MACE-MPA-0 (machine-learned potential) run on tetragonal AgAu4Ni [P4/mmm] finished: lowest ω_opt(Γ) (< 0 if imaginary) = 42.19 cm⁻¹
HSE06 run on Cs2Pd3Se4 [Fmmm] finished: lowest ω_opt(Γ) (< 0 if imaginary) = 40.98 cm⁻¹
r2SCAN run on chalcopyrite AgAlTe2, +1.6% [110] uniaxial strain, lateral dimensions fixed finished: mean nearest-neighbour distance = 2.685 angstrom, min. Te–1NN distance = 2.643 angstrom, longest Te bond length in the first coordination shell = 2.824 angstrom
TASK run on Sn4Zn2SeTe5 [P3m1] finished: average DOS within approximately ±0.4 eV of the Fermi level = 0.137 states/eV per atom
r2SCAN run on cubic IrMoTa2 [Fm-3m] finished: lowest ω_opt(Γ) (< 0 if imaginary) = 135.8 cm⁻¹
r2SCAN run on rhombohedral BiInO6SbSc [R3] (remark: without LO-TO splitting) finished: highest phonon wavenumber at q = 0 (without LO–TO splitting) = 692 cm⁻¹
r²SCAN+D3(BJ) run on TeS2 [C2], +3.6% biaxial strain in the (100) plane finished: energy difference ΔE with respect to the unstrained lattice = 10.66 meV per atom, half-trace of the in-plane stress tensor (compression negative) = 1.778 GPa
AK13 run on rhombohedral Bi2NaO6Y [R3], at the lattice parameters of NaScBi2O6 finished: calculated band gap Eg = 1.34 eV
PBEsol run on tetragonal AgPt2Ta [I4/mmm], at the lattice parameters of HfPt2Ag finished: lowest ω_opt(Γ) (< 0 if imaginary) = 103.3 cm⁻¹, e-ph resistivity at 300 K (I ∥ ab) = 39.14 μΩ-cm, ρc (phonon-limited, 300 K) = 33.47 μΩ-cm, e-ph coupling constant = 0.259, electronic mean free path at T = 300 K = 8.119 nm
PBEsol run on tetragonal OsSc2Zn3 [P4/mmm], at the lattice parameters of Mg3Sc2Os (remark: without LO-TO splitting) finished: highest phonon wavenumber at q = 0 (without LO–TO splitting) = 256 cm⁻¹
mBEEF run on tetragonal ReV3 [P4/mmm] finished: cell volume per atom = 13.4 Å^3/atom
PET-MAD-S 1.6+D3(BJ) (machine-learned potential) run on tetragonal MgS [P42/mnm], under biaxial strain of -2% in the (110) plane finished: energy difference ΔE with respect to the unstrained lattice = 5.829 meV per atom, half-trace of the in-plane stress tensor (compression negative) = -1.972 GPa
r2SCAN run on orthorhombic AsB5N3P [Imm2] finished: conduction-band effective mass = 0.34 m0
r2SCAN run on rhombohedral AgMgPdY [R3m], at the lattice parameters of MgLaPdAg finished: average DOS within approximately ±0.2 eV of the Fermi level = 0.596 states/eV per atom, ⟨vF⟩ = 5.571 10⁵ m/s, Drude plasma energy ħω_p averaged over directions = 5.301 eV, in-plane Drude plasma frequency = 5.908 eV, c-axis unscreened plasma energy = 3.806 eV, orientation-averaged ρλ product = 12.52 10⁻¹⁶ Ω m²
HSE06 run on Ag2CdSiSe4 [I-42m], -1% uniaxial strain along [001] finished: cell volume per atom = 25.9 Å^3/atom
r²SCAN-L run on cubic GaIrRhZn [F-43m] finished: average DOS within approximately ±0.2 eV of the Fermi level = 0.259 states/eV per atom, ⟨vF⟩ = 8.705 10⁵ m/s
MACE-MPA-0 (machine-learned potential) run on cubic CrCu3Se4 [P-43m] finished: VRH shear modulus G = 14.53 GPa, modulus of elasticity (Hill average) = 36.23 GPa, C11 = 42.38 GPa, C12 = 14.54 GPa, C44 = 14.96 GPa, Hill-averaged Poisson ratio = 0.246
rev-vdW-DF2 run on monoclinic Ba2LaO6Ta [C2/m], under 2.5 GPa finished: calculated band gap Eg = 3.66 eV
LDA run on trigonal Se3TeW2 [P3m1], under biaxial strain of +1.5% in the (0001) plane finished: energy difference ΔE with respect to the unstrained lattice = 6.146 meV per atom, half-trace of the in-plane stress tensor (compression negative) = 3.168 GPa
r²SCAN0 run on orthorhombic Au2S4SiZn [Pmn21] finished: calculated band gap Eg = 3.43 eV
HSE06 run on rhombohedral C2Ge5Si3 [R3m] finished: calculated band gap Eg = 0.00 eV
r²SCAN+rVV10 run on K2Mg2SbBi [P4mm] (remark: doubtful) finished: direction-averaged hole mass mh (harmonic mean) = 0.313 m0
r²SCAN+rVV10 run on monoclinic Br4CaGe [C2/m] finished: direction-averaged hole mass mh (harmonic mean) = 1.018 m0
PBEsol run on triclinic Li2NbO6Ta [P1] finished: calculated band gap Eg = 3.83 eV
HSE06 run on thortveitite-type Ge2O7Sc2 finished: calculated lowest direct bandgap = 6.412 eV
PBEsol run on AlRhF6 [R-3] finished: polycrystalline shear wave velocity = 3.236 km/s, Debye temperature from elastic wave velocities = 472.9 K
TASK run on monoclinic BaP3W [C2/m] finished: average DOS within approximately ±0.2 eV of the Fermi level = 0.283 states/eV per atom
RS-DDH run on orthorhombic SSn [Pnma], uniaxial [001] strain of +1.2% finished: calculated lowest direct bandgap = 0.964 eV; vs measured: unstrained SSn (alpha-SSn, orthorhombic Pnma): smallest direct gap 1.39 eV (single crystal, 27 K, spectroscopic ellipsometry)
LDA run on rhombohedral Sc2SeTe2 [R-3m], shear strain of +2.25% between the [1-100] and [11-20] directions (remark: without LO-TO splitting) finished: highest phonon wavenumber at q = 0 (without LO–TO splitting) = 251 cm⁻¹
HSE06 run on monoclinic CdHgSeTe3Zn2 [Cm] finished: min. Te–1NN distance = 2.665 angstrom, longest Te bond length in the first coordination shell = 2.821 angstrom
SG4 run on tetragonal Hf7Ir [I4/mmm] finished: average DOS within approximately ±0.2 eV of the Fermi level = 1.215 states/eV per atom
SCAN0 run on cinnabar (HgS) [P3221], -1.6% biaxial strain in the (11-20) plane finished: calculated band gap Eg = 3.06 eV; vs measured: unstrained HgS (hexagonal, P3121): band gap 2.0 eV (300 K)